{"formula": "SrZnGa2S5 (strontium zinc gallium sulfide)", "sg": "P1", "xc": "r2SCAN meta-GGA", "D_calc [g cm⁻³]": 3.58, "signed distance to the hull of all other phases (positive above) [meV/atom]": 66, "cohesive energy per atom [eV/atom]": 3.86}
{"formula": "YCo2NiZn2", "sg": "Cmmm", "case": "(111) surface", "xc": "r2SCAN meta-GGA", "γ_surf [J m-2]": 1.74}
{"formula": "CaMg5Zn3P6 (calcium magnesium zinc phosphide)", "sg": "P31m", "xc": "r2SCAN meta-GGA", "enthalpy of formation [eV/atom]": -0.75}
{"formula": "LaY3H6", "sg": "R-3m", "xc": "r2SCANh", "remark": "the crystal is unstable", "H2 release energy [eV per molecule]": 1.20}
{"formula": "Fe3V2O8", "sg": "P-1", "xc": "r2SCAN+U", "net spin moment [μB per atom]": 0.23}
{"formula": "La3Zn3Si2", "sg": "Cmcm", "xc": "r2SCAN meta-GGA", "bulk modulus B0 [GPa]": 62}
{"formula": "ScTaFe4Al2", "sg": "P4/mmm", "xc": "r2SCAN meta-GGA", "maximum atomic magnetic moment μ_max [μ_B]": 2.26, "volume magnetization μ0M [T]": 0.00, "abs(P(EF)) [%]": 0.00, "energy of the lowest non-ferromagnetic order relative to the ferromagnetic state [meV per magnetic atom]": -10}
{"formula": "Bi2Te3-type In2Te3", "sg": "R-3m", "case": "no spin", "lab value": "In2Te3 (F-43m): volume 35.18 Å³/atom (diffraction)", "xc": "r2SCAN+rVV10", "average volume per atom [Å³ per atom]": 30.9}
{"formula": "Sc4CS3", "sg": "C2/m", "xc": "the RPA on formation and cohesion (on r2SCAN's orbitals)", "E_f (RPA) [eV/atom]": -1.83, "atomisation energy per atom within the random phase approximation (RPA) [eV/atom]": 5.72}
{"formula": "Sc3TiO2N2", "sg": "P4/mmm", "case": "no spin", "xc": "r2SCAN meta-GGA", "D_calc [g cm⁻³]": 4.71, "cohesive energy per atom [eV/atom]": 6.61, "N(EF) [per eV per atom]": 0.374}
{"formula": "Cr4Ti5Si3O20", "sg": "P1", "xc": "r2SCAN+U", "maximum atomic magnetic moment μ_max [μ_B]": 2.40, "volume magnetization μ0M [T]": 0.00}
{"formula": "AgAlS2 (silver aluminum sulfide)", "sg": "P-4m2", "xc": "r2SCAN meta-GGA", "enthalpy of formation [eV/atom]": -0.88}
{"formula": "Fr2SrCdAt6(10-10)", "sg": "P-3m1", "xc": "r2SCAN+rVV10", "VBM depth below vacuum [eV]": 5.36}
{"formula": "Nb2Te5 (niobium telluride)", "sg": "P-3m1", "xc": "r2SCAN+rVV10", "average volume per atom [Å³ per atom]": 28.9}
{"formula": "NiMnF4", "sg": "I41md", "xc": "r2SCAN+U", "D_calc [g cm⁻³]": 4.33, "signed distance to the hull of all other phases (positive above) [meV/atom]": 7}
{"formula": "Ga2RuOS2", "sg": "P21/c", "xc": "r2SCAN+rVV10", "enthalpy of formation [eV/atom]": -0.81}
{"formula": "NbMnC2 (niobium manganese carbide)", "sg": "R-3m", "xc": "r2SCAN meta-GGA", "enthalpy of formation [eV/atom]": -0.17}
{"formula": "BSe2", "sg": "Pnma", "xc": "HSE06 hybrid DFT", "theoretical E_gap [eV]": 2.69}
{"formula": "Ti2B", "sg": "I4/mcm", "case": "compare: mixture", "xc": "LDA against the same mixture relaxed again", "LDA energy relative to the mixture of competing phases [meV/atom]": 161}
{"formula": "Y2ThFeC3 (yttrium thorium iron carbide)", "sg": "P4/mmm", "case": "double counting: fixed, bands: r2scan, kelvin: 600", "xc": "r2SCAN+DMFT at 600 K with a fixed double counting", "percentage of magnetic-ion-derived states at the poorer edge of the DMFT gap Eg, reported as 0 if Eg is zero or set by a wide band [%]": 0.00}
{"formula": "TaNF2", "sg": "Pbca", "xc": "r2SCAN+rVV10", "D_calc [g cm⁻³]": 8.22, "signed distance to the hull of all other phases (positive above) [meV/atom]": 6, "cohesive energy per atom [eV/atom]": 6.34}
{"formula": "Nb2MoO6 (niobium molybdenum oxide)", "sg": "P42/n", "xc": "r2SCAN meta-GGA", "average volume per atom [Å³ per atom]": 11.7}
{"formula": "VF4 (vanadium fluoride)", "sg": "I4/mmm", "lab value": "VF4 (hexagonal): formation enthalpy -1421 kJ/mol, or -2.946 eV/atom", "xc": "r2SCAN+U+rVV10", "enthalpy of formation [eV/atom]": -2.98}
{"formula": "La2Co3O7", "sg": "P21", "xc": "r2SCAN meta-GGA", "stabilization energy of the most stable spin configuration found, collinear or not, relative to the trial's own configuration [meV per magnetic atom]": 0.0, "stabilisation energy of non-collinear magnetic order at fixed crystal structure [meV per magnetic atom]": 0.0, "stabilisation energy of non-collinear magnetic order with respect to the lowest-energy collinear order [meV per magnetic atom]": 0.0, "energy gain of noncoplanar order over the lowest coplanar or collinear state [meV per magnetic atom]": 0.0, "μ₀M (noncollinearity allowed) [T]": 0.00, "net moment per magnetic atom from an unconstrained noncollinear calculation [μ_B]": 0.00}
{"formula": "Cs2TlGaO4 (cesium thallium gallium oxide)", "sg": "I-4", "xc": "r2SCAN meta-GGA", "enthalpy of formation [eV/atom]": -1.52}
{"formula": "Re3MnC (rhenium manganese carbide)", "sg": "P63mc", "xc": "r2SCAN meta-GGA", "average volume per atom [Å³ per atom]": 12.8}
{"formula": "CsBi5Fe6O17 (cesium bismuth iron oxide)", "sg": "C2", "xc": "HSE06 hybrid DFT", "theoretical E_gap [eV]": 3.39}
{"formula": "BaCdPF(10-17)", "sg": "R-3m", "xc": "r2SCAN meta-GGA", "γ_surf [J m-2]": 0.46}
{"formula": "Sr2Cu2IrO5 (strontium copper iridium oxide)", "sg": "P-1", "xc": "r2SCAN meta-GGA", "enthalpy of formation [eV/atom]": -1.61}
{"formula": "BaLa3Y2ScHfO12(001)", "sg": "P1", "xc": "r2SCAN meta-GGA", "remark": "may be polar", "γ_surf [J m-2]": 1.18}
{"formula": "WMoN4 (tungsten molybdenum nitride)", "sg": "P-6m2", "xc": "r2SCAN meta-GGA", "D_calc [g cm⁻³]": 9.81, "cohesive energy per atom [eV/atom]": 5.84}
{"formula": "YMoAlC (yttrium molybdenum aluminum carbide)", "sg": "P2/c", "xc": "r2SCAN meta-GGA", "average volume per atom [Å³ per atom]": 16.4}